{"compound": "Cs3AgF4", "space_group": "Immm, #71", "system": "(100) facet, 8.1 Å thick film", "method": "r2SCAN meta-GGA", "computed band gap [eV]": 2.39}
{"compound": "Ba2SrCaTi4O12", "space_group": "I4mm", "method": "vdW-DF-cx", "computed band gap [eV]": 1.79}
{"compound": "Ti2MoGe2", "space_group": "P4/mbm, #127", "system": "(100) facet, 13.2 Å thick film", "method": "r²SCAN+SOC", "computed band gap [eV]": 0.00}
{"compound": "Au2Rh2Ge2Se5S3", "space_group": "Cm, #8", "method": "evGW0@r²SCAN", "computed band gap [eV]": 0.84}
{"compound": "ordered PbSe0.5Te0.5", "space_group": "P4/nmm, #129", "system": "(001) facet, 12.6 Å thick film", "experimental value": "bulk PbSe0.5Te0.5 (alloy, Fm-3m): band gap = 0.3 eV (300 K, optical gap)", "method": "HSE12", "computed band gap [eV]": 1.26}
{"compound": "TlAuI6", "space_group": "C2/m, #12", "system": "(100) facet, 7.2 Å thick film", "method": "DFT (PBEsol)", "remark": "doubtful: the gap is so narrow that the bands may be crossed or inverted", "computed band gap [eV]": 0.07}
{"compound": "Ti2MoFe", "space_group": "P4/mmm, #123", "system": "(110) facet, 4.3 Å thick film", "method": "HISS", "computed band gap [eV]": 0.00}
{"compound": "Y2Hf2Ir3", "space_group": "R-3m, #166", "system": "(10-11) facet, 11.7 Å thick film", "method": "HISS", "computed band gap [eV]": 0.00}